DFT results

According to DFT (r2SCAN), Rb3Y2(AsO4)3 (C2/c, no. 15) has a cell volume per atom of 17.2 A^3/atom.
At the r²SCAN+U level, HfWO4 (P2_1, no. 4) shows a cell volume per atom of 12.2 A^3/atom.
At the r²SCAN+U level, NaFeGa4O8 (Pm, no. 6) shows a cell volume per atom of 10.6 A^3/atom.
At the DFT (r2SCAN) level, HfSn3 (P2/m, no. 10) shows a cell volume per atom of 26.5 A^3/atom.
According to r²SCAN+U, MnMoO4 (I41md) has a cell volume per atom of 10.8 A^3/atom. As measured, MnMoO4 (C2/m) has a volume of 14.23 Å³/atom (diffraction).
According to r²SCAN+rVV10, GeV2Se5 (P-1) has a cell volume per atom of 21.7 A^3/atom.
According to r²SCAN+rVV10, SmSF (Cmme, no. 67) has a cell volume per atom of 22.8 A^3/atom. Experiment gives SmSF (P4/nmm) a volume of 17.18 Å³/atom (diffraction).
At the DFT (r2SCAN) level, V2PdAu2 (Immm, no. 71) shows a cell volume per atom of 15.8 A^3/atom.
According to DFT (r2SCAN), Cr3MnB8 (R-3m, no. 166) has a cell volume per atom of 7.8 A^3/atom.
According to r²SCAN+rVV10, Pd2Se3 (P-31m, no. 162) (non-spin-polarized) has a cell volume per atom of 20.4 A^3/atom.
At the DFT (r2SCAN) level, MnNb15O11 (P4/mmm, no. 123) shows a cell volume per atom of 13.6 A^3/atom.
According to DFT (r2SCAN), TaFeAl2 (P4/nmm, no. 129) has a cell volume per atom of 15.0 A^3/atom.
According to DFT (r2SCAN), Li3Nb3Mo4B20 (Immm, no. 71) has a cell volume per atom of 8.6 A^3/atom.
According to r²SCAN+rVV10, Au2Sn3S4 (R-3m, no. 166) has a cell volume per atom of 23.3 A^3/atom.
According to DFT (r2SCAN), InGe2 (P-3m1, no. 164) has a cell volume per atom of 24.7 A^3/atom.
At the r²SCAN+U level, RbLiFe2O4 (P1) shows a cell volume per atom of 15.0 A^3/atom.